Computed values

We ran GGA-PBEsol on Sc2Tl2C in P-3m1 and found that its volume is 19.5 Å³/atom.
We ran r2SCAN, for the best-conducting or the mean polarisation on Ge1 Nb1 S4 in P3̄m1, no. 164 (remark: above a zero of ε1 at 1.00 eV that is too damped to count) and found that its lowest plasmon energy ħω_p (highest-conductivity or averaged polarization) is 20.73 eV.
When Ba4GeTe2 in Cmcm is calculated with r²SCAN, the volume is 45.6 Å³/atom.
We ran HSE06 on ordered Ba₀.₅Ca₀.₅TiO₃ in R3, no. 146 and found that its calculated direct band gap is 4.22 eV.
We ran GGA-PBEsol on Ca3Pd2H7 in I4/mmm and found that its volume is 11.3 Å³/atom.
We ran r²SCAN on tetragonal CaWO₄ and found that its static k value is 10.3. Experiment gives it a static permittivity of 10.7 (powder, microwave permittivity measurement).
When K1 P1 Zn1 in P6₃/mmc, no. 194 is calculated with r2SCAN+rVV10, the calculated EP at the smallest direct gap is 4.65 eV.
When ordered Rb₀.₅Na₀.₅MgF₃ in R3, no. 146 is calculated with GGA-PBEsol, the static k value is 11.1.
We ran HSE06 on Al1 Cs1 O4 Ti1 in I4̄, no. 82 and found that its calculated energy gap is 6.07 eV.
When Be4 Se5 Zn1 in I4̄m2, no. 119 (temperature: 300, bands: hse06, carriers: holes, doping: 19) is calculated with AMSET (r2SCAN's bands fitted to HSE06's, with spin-orbit coupling), the S (AMSET, p = 10¹⁹ cm⁻³, T = 300 K) is 262 μV/K.
When H2 Pd2 Rh1 Sc1 in I4̄m2, no. 119 is calculated with r²SCAN, the calculated energy gap is 0.00 eV.
We ran r²SCAN on Ba4 Hf1 O12 Sn3 in Im3̄m, no. 229 and found that its volume is 14.2 Å³/atom.